Calculated properties

Calculations on Cu$_{2}$InScSe$_{3}$S in P1 with SevenNet-0 (machine-learned potential) yield a minimum optical phonon frequency ω$_{min}$ at the Γ point (imaginary modes negative) of 49.01 cm-1.

Calculations on Sn$_{3}$GeS$_{2}$Se$_{6}$ in P3m1 (-2.4% uniaxial deformation along [1$\bar{1}$00]) with rVV10 yield a minimum optical phonon frequency ω$_{min}$ at the Γ point (imaginary modes negative) of 15.44 cm-1.

Calculations on Ba4SSe3 in P4/mmm with r²SCAN yield a minimum optical phonon frequency ω$_{min}$ at the Γ point (imaginary modes negative) of 40.31 cm-1, an average κ$_{L}$ at 300 K of 5.006 W/(m K), a basal-plane (⊥ c) lattice thermal conductivity at T = 300 K of 5.371 W/(m K), a lattice thermal conductivity in the c direction at 300 K of 4.276 W/(m K) and an average lattice thermal conductivity of the isotopically pure crystal at 300 K of 5.064 W/(m K).

Calculations on BiBr3 in C2/m with r²SCAN+rVV10 yield a minimum optical phonon frequency ω$_{min}$ at the Γ point (imaginary modes negative) of 35.59 cm-1.

With HSE, we obtain for MgTiN2 in I41/amd (on the lattice of MgTaN2) a minimum optical phonon frequency ω$_{min}$ at the Γ point (imaginary modes negative) of -231.3 cm-1.

With GGA-PBEsol, we obtain for tetragonal barium tungsten oxide (P = 1.5 GPa) a minimum optical phonon frequency ω$_{min}$ at the Γ point (imaginary modes negative) of 57.53 cm-1, a one-third of the trace of the high-frequency dielectric tensor of 3.613, a polarization-averaged long-wavelength refractive index of 1.901 and a birefringence (n$_{e}$ − n$_{o}$) of 0.004. Experimentally, BaWO4 (I41/a) at ambient pressure has a refractive index of 1.84.

With GGA-PBEsol, we obtain for Ca$_{2}$CuO$_{2}$I in R$\bar{3}$m a minimum optical phonon frequency ω$_{min}$ at the Γ point (imaginary modes negative) of 67.14 cm-1, a one-third of the trace of the high-frequency dielectric tensor of 4.579, an average κ$_{L}$ at 300 K of 4.892 W/(m K), a basal-plane (⊥ c) lattice thermal conductivity at T = 300 K of 5.583 W/(m K), a lattice thermal conductivity in the c direction at 300 K of 3.511 W/(m K) and an average lattice thermal conductivity of the isotopically pure crystal at 300 K of 4.934 W/(m K).

Calculations on CsInBr$_{2}$ in R$\bar{3}$m (+0.75% equibiaxial strain in (0001)) with GGA-PBEsol yield a minimum optical phonon frequency ω$_{min}$ at the Γ point (imaginary modes negative) of 32.64 cm-1, a one-third of the trace of the high-frequency dielectric tensor of 3.794, a polarization-averaged long-wavelength refractive index of 1.948 and a birefringence (n$_{e}$ − n$_{o}$) of -0.106.

Calculations on MgAl2Se4 in R-3m with r²SCAN+D3(BJ) yield a minimum optical phonon frequency ω$_{min}$ at the Γ point (imaginary modes negative) of 42.00 cm-1, an average κ$_{L}$ at 300 K of 11.77 W/(m K), a basal-plane (⊥ c) lattice thermal conductivity at T = 300 K of 17.01 W/(m K), a lattice thermal conductivity in the c direction at 300 K of 1.279 W/(m K) and an average lattice thermal conductivity of the isotopically pure crystal at 300 K of 12.59 W/(m K).

Calculations on Ga$_{4}$Te$_{3}$Se in P3m1 (P = 4.5 GPa) with PET-OMat-S+D3(BJ) (machine-learned potential) yield a minimum optical phonon frequency ω$_{min}$ at the Γ point (imaginary modes negative) of 30.97 cm-1.

With r²SCAN, we obtain for TaRuNiCu in Pmmm a minimum optical phonon frequency ω$_{min}$ at the Γ point (imaginary modes negative) of 143.4 cm-1.

Calculations on ZnYScAl in F$\bar{4}$3m with HSE yield a minimum optical phonon frequency ω$_{min}$ at the Γ point (imaginary modes negative) of 143.5 cm-1.

With HSE, we obtain for wurtzite cadmium monosulfide in P6$_{3}$mc (-0.75% uniaxial deformation along [1$\bar{1}$00]) a minimum optical phonon frequency ω$_{min}$ at the Γ point (imaginary modes negative) of 45.32 cm-1.

With SevenNet-l3i5 (machine-learned potential), we obtain for Ti$_{4}$Cr in I4/m (same cell size and shape as V$_{4}$Cr) a minimum optical phonon frequency ω$_{min}$ at the Γ point (imaginary modes negative) of 98.59 cm-1.

Calculations on Pd$_{2}$Se$_{2}$IBr$_{3}$ in Pm (same cell size and shape as Pd$_{2}$Te$_{2}$IBr$_{3}$) with rVV10 yield a minimum optical phonon frequency ω$_{min}$ at the Γ point (imaginary modes negative) of -82.00 cm-1.

Calculations on Be$_{2}$Zn$_{4}$S$_{5}$Se in P3m1 with r²SCAN yield a minimum optical phonon frequency ω$_{min}$ at the Γ point (imaginary modes negative) of 43.44 cm-1, a one-third of the trace of the high-frequency dielectric tensor of 5.405, a polarization-averaged long-wavelength refractive index of 2.325 and a birefringence (n$_{e}$ − n$_{o}$) of 0.029.

Calculations on K$_{3}$Na$_{6}$As$_{2}$P in Immm with HSE03 yield a minimum optical phonon frequency ω$_{min}$ at the Γ point (imaginary modes negative) of 50.69 cm-1.

With r²SCAN, we obtain for VPd$_{7}$ in I4/mmm (under uniaxial strain of +2% in the [110] direction, other dimensions fixed) a minimum optical phonon frequency ω$_{min}$ at the Γ point (imaginary modes negative) of 82.50 cm-1.

Calculations on half-Heusler TiRhBi with vdW-DF yield a minimum optical phonon frequency ω$_{min}$ at the Γ point (imaginary modes negative) of 169.2 cm-1.

With r²SCAN+D3(BJ)-ATM, we obtain for Be$_{2}$PN$_{3}$ in Cmc2$_{1}$ (+1.5% uniaxial deformation along [001]) a minimum optical phonon frequency ω$_{min}$ at the Γ point (imaginary modes negative) of 329.9 cm-1, a one-third of the trace of the high-frequency dielectric tensor of 4.360 and a polarization-averaged long-wavelength refractive index of 2.088.

Calculations on Hf$_{2}$ZrNbN$_{4}$ in P3m1 with MACE-MPA-0 (machine-learned potential) yield a minimum optical phonon frequency ω$_{min}$ at the Γ point (imaginary modes negative) of 94.97 cm-1.

Calculations on HfSeH2 in R3m (-2.25% biaxial strain in the (0001) plane) with GGA-PBEsol yield a minimum optical phonon frequency ω$_{min}$ at the Γ point (imaginary modes negative) of 176.5 cm-1.

With GGA-PBEsol, we obtain for CaAg$_{5}$In in I$\bar{4}$m2 a minimum optical phonon frequency ω$_{min}$ at the Γ point (imaginary modes negative) of 58.97 cm-1, a phonon resistivity ρ$_{ph}$ perpendicular to c at T = 300 K of 13.45 micro-ohm cm, a ρ$_{c}$ (phonon-limited, 300 K) of 15.34 micro-ohm cm, a total EPC strength λ of 0.366 and an electronic mean free path at T = 300 K of 11.18 nm.

Calculations on SrCa$_{3}$Pt in Pm$\bar{3}$m with BEEF-vdW yield a minimum optical phonon frequency ω$_{min}$ at the Γ point (imaginary modes negative) of 43.02 cm-1.